Simulation summary

Si2BP (I212121)
functional: DFT-r2SCAN
magnetic moment: 0.00 μB per atom

FeNi9Ga2 (P4/mmm)
functional: DFT-r2SCAN
magnetic moment: 0.61 μB per atom

GaFe4Mn (P3m1)
functional: DFT-r2SCAN
magnetic moment: 2.07 μB per atom

Li2MoP2O8 (P-3)
functional: r2SCAN+U
remark: the magnetic order is undecided
magnetic moment: 0.15 μB per atom

antiperovskite GaCr3N (Pm-3m)
functional: DFT-PBEsol
magnetic moment: 0.00 μB per atom

Ni2PrCaO6 (Pmn21)
functional: DFT-r2SCAN
remark: 4f moments left out
magnetic moment: 0.10 μB per atom

eta-Hf3N2 (R-3m)
functional: DFT-r2SCAN
magnetic moment: 0.00 μB per atom

GaZnTi2 (P4/mmm)
functional: DFT-r2SCAN
magnetic moment: 0.00 μB per atom

CeNiB2O6 (R-3)
functional: r2SCAN+U
magnetic moment: 0.00 μB per atom

AlZr2N (P63/mmc)
functional: DFT-r2SCAN
magnetic moment: 0.00 μB per atom

V2UO6 (P-31m)
functional: DFT-r2SCAN
magnetic moment: 0.44 μB per atom

HfSe3 (P21/m)
functional: rev-vdW-DF2
magnetic moment: 0.00 μB per atom

CuLaO3 (Pm-3m)
functional: r2SCAN+U
magnetic moment: 0.00 μB per atom

Ir3Si2 (P-6m2)
functional: DFT-r2SCAN
magnetic moment: 0.00 μB per atom

SrO2 (Immm)
functional: r2SCANh
magnetic moment: 0.00 μB per atom

Ti4CaSr3O12 (Pm)
functional: DFT-PBEsol
magnetic moment: 0.00 μB per atom

BeFe2 (I4/mcm)
functional: DFT-r2SCAN
magnetic moment: 1.63 μB per atom

YP5 (P21/m)
functional: DFT-r2SCAN
magnetic moment: 0.00 μB per atom

HgAg2SiSeS3 (Cm)
functional: DFT-HSE06
magnetic moment: 0.00 μB per atom

Na3InF6 (P21/c)
functional: DFT-r2SCAN
magnetic moment: 0.00 μB per atom

ThBaN2 (P63/mmc)
functional: DFT-r2SCAN
magnetic moment: 0.00 μB per atom

HgNiPr (P-62m)
functional: DFT-r2SCAN
remark: 4f moments left out
magnetic moment: 0.00 μB per atom

TiMg3BaN4 (P-1)
functional: DFT-r2SCAN
magnetic moment: 0.00 μB per atom

AlCoMn2 (F-43m)
functional: DFT-r2SCAN
magnetic moment: 0.49 μB per atom
observed: saturation moment per atom = 0.5 μB (polycrystal, 5 K, SQUID magnetometry)

SnZnMg (F-43m)
functional: DFT-r2SCAN
magnetic moment: 0.00 μB per atom

GaVTa (Imma)
functional: DFT-r2SCAN
magnetic moment: 0.00 μB per atom

AlSiS (R-3m)
functional: r2SCAN+rVV10
magnetic moment: 0.00 μB per atom

PbCaSr (Pnma)
functional: DFT-r2SCAN
magnetic moment: 0.00 μB per atom

Mn3Fe2 (R-3m)
functional: DFT-r2SCAN
remark: the magnetic order is undecided
magnetic moment: 0.00 μB per atom

TaFeMn2O6 (R3)
functional: r2SCAN+U
magnetic moment: 0.00 μB per atom

FeCdLiF6 (P-31c)
functional: DFT-HSE06
remark: the magnetic order is undecided
magnetic moment: 0.00 μB per atom

Hf2La2O7 (Cmc21)
functional: DFT-r2SCAN
magnetic moment: 0.00 μB per atom